Calculated properties

1. Be2(BO3)(OH) in Pbca: r2SCAN, of the electrons alone, at long wavelengths Δn 0.074, refr. index 1.594; vs experiment: size of the birefringence 0.072 (hambergite, single crystal, at 589 nm, natural mineral), refractive index 1.591 (hambergite, at 589 nm, single tabulated index)
2. monoclinic BiAsO3 in P2_1/c: r2SCAN, of the electrons alone, at long wavelengths Δn 0.098, refr. index 2.241
3. monoclinic Y2Bi2O7 in P2_1: r2SCAN, of the electrons alone, at long wavelengths Δn 0.080, refr. index 2.257
4. tetragonal BaTiO3 in P4mm: r2SCAN, of the electrons alone, at long wavelengths Δn 0.151, refr. index 2.333; vs experiment: size of the birefringence 0.097 (single crystal, at 450 nm), refractive index 2.4 (perovskite)
5. orthorhombic LuPO4 (lutetium(III) phosphate) in Cmcm: r2SCAN, of the electrons alone, at long wavelengths Δn 0.077, refr. index 1.777; vs experiment: LuPO4 (I41/amd): refractive index 1.855 (at 589 nm, along c)
6. cubic Ba2LuTaO6 (barium lutetium tantalate) in Fm-3m: PBE0, of the electrons alone, at long wavelengths Δn 0.000, refr. index 2.020
7. monoclinic LiGaTi2O6 in Cm: r2SCAN, of the electrons alone, at long wavelengths Δn 0.358, refr. index 2.211
8. rhombohedral BiFeO3 in R3c: HSE06, on the structure from r2SCAN+U, of the electrons alone, at long wavelengths Δn 0.126, refr. index 2.518; vs experiment: size of the birefringence 0.34 (at 550 nm, optically negative, 297 K, retardation measured on an oblique cut); BiFeO3 (R3c): refractive index 2.6 (film, at 635 nm, transmission)